Calculated properties

Crystal & Space group & System & lab value & Functional & Remark & Result \\
\hline
Co$_2$Si (dicobalt silicide) & Fm$\bar{3}$m & cell parameters taken from Ir$_2$Si & - & r²SCAN & without LO-TO splitting & highest-frequency Γ mode without LO–TO splitting 293 cm⁻¹ \\
SnZnBr$_6$ & R$\bar{3}$ & - & - & mTASK & - & CBM effective mass 0.54 m0 \\
Al$_2$Fe$_2$La$_2$C & C2/m & - & - & optB88-vdW & doubtful: it includes the strain energy of another functional's geometry & enthalpy of formation -0.38 eV/atom \\
Nb$_5$Hf & Cmmm & under 7.5 GPa & - & HISS & - & density of electronic states g(E) within roughly 0.2 eV on either side of the Fermi level 0.937 states/eV per atom \\
LaSrBa$_{10}$ & I4/mmm & - & - & r²SCAN & - & compression modulus 9 GPa \\
GaAuSe$_2$ & P4$_2$/m & - & - & r²SCAN+rVV10 & - & computed band gap 2.41 eV \\
GaAg$_2$BS$_4$ & I$\bar{4}$ & - & - & PBEsol & - & harmonic mean of the directional hole effective masses 0.761 m0; modulus of rigidity (Hill average) 23.22 GPa; E$_{VRH}$ 63.90 GPa; elastic stiffness coefficient c$_{11}$ 115.4 GPa; elastic stiffness coefficient c$_{12}$ 75.51 GPa \\
YInO$_3$ (yttrium indate) & Pnma & - & YInO3 (P63cm): volume = 13.86 Å³/atom (diffraction) & r²SCAN+D3(BJ)-ATM & - & volume per atom 12.8 Å³ per atom \\